CaAl3 (#194)
functional: r2SCAN
volume: 20.2 Å³/atom

CdIn6Sb4Se4 (F-43m)
functional: r2SCAN+rVV10
volume: 33.5 Å³/atom

V6O13 (Fmmm)
functional: r2SCAN
volume: 11.3 Å³/atom
experimental value: V6O13 (Pc): volume 11.52 Å³/atom (95 K, diffraction)

ordered Ge0.75Si0.25S2 (#5)
functional: optB86b-vdW
volume: 24.2 Å³/atom

LuHf3C4 (Cmmm)
functional: r2SCAN
volume: 12.9 Å³/atom

RbInS2 (#15)
functional: r2SCAN+rVV10
volume: 29.4 Å³/atom
experimental value: volume 29.33 Å³/atom (diffraction)

ScRhSi (Pnma)
functional: PBEsol
volume: 15.6 Å³/atom

RbK3Ta4O12 (Im-3m)
functional: r2SCAN
volume: 12.8 Å³/atom

AlTeBr (#58)
functional: r2SCAN+rVV10
volume: 31.8 Å³/atom

LiNb5C4O2 (#164)
functional: r2SCAN
volume: 10.9 Å³/atom

SrLaNbVO6 (P21)
functional: r2SCAN
volume: 12.6 Å³/atom

Sc2MgIr2Sb2 (#122)
functional: r2SCAN
volume: 19.0 Å³/atom

La6Ni6P16S (#160)
functional: r2SCAN
volume: 18.3 Å³/atom

Bi2O2Te (Amm2)
functional: r2SCAN
volume: 22.3 Å³/atom

Si3O6I (#12)
functional: r2SCAN
volume: 19.7 Å³/atom

Rb12Ba6O (#148)
functional: r2SCAN
volume: 80.5 Å³/atom

SrAlGeO3(BO3) (#147)
functional: PBE0
volume: 11.4 Å³/atom

Sc3HfRh4SbTe3 (#111)
functional: r2SCAN+rVV10
volume: 20.4 Å³/atom

Pr2MoB2O9 (#2)
functional: HSE06
volume: 13.0 Å³/atom
experimental value: volume 12.74 Å³/atom (291 K, diffraction)

germanium selenide (#166)
functional: r2SCAN+rVV10
volume: 23.9 Å³/atom
experimental value: GeSe (Pnma): volume 22.57 Å³/atom (diffraction)

ScIr3H (#221)
functional: SCAN
volume: 12.2 Å³/atom

PtBe4Al (#187)
functional: r2SCAN
volume: 11.0 Å³/atom

NbV2O3 (P4/mmm)
functional: r2SCAN
volume: 11.0 Å³/atom

CsCa2 (#194)
functional: r2SCAN
volume: 62.5 Å³/atom

PaPtGa (F-43m)
functional: r2SCAN
volume: 22.6 Å³/atom

Zr3Sn5O16 (#65)
functional: r2SCAN
volume: 12.4 Å³/atom

GdYH2O2 (#122)
functional: r2SCAN
volume: 12.6 Å³/atom

NbO2I (Ama2)
functional: r2SCAN+rVV10
volume: 21.1 Å³/atom

nickel ditelluride (#62)
functional: r2SCAN
volume: 22.9 Å³/atom
experimental value: NiTe2 (P-3m1): volume 22.94 Å³/atom (diffraction)

gold(III) phosphate (#15)
functional: r2SCAN
volume: 14.2 Å³/atom

Y3Au3Bi4 (#160)
functional: r2SCAN+rVV10
volume: 27.2 Å³/atom

Cu3CoAl2O6 (#12)
functional: r2SCAN
volume: 9.8 Å³/atom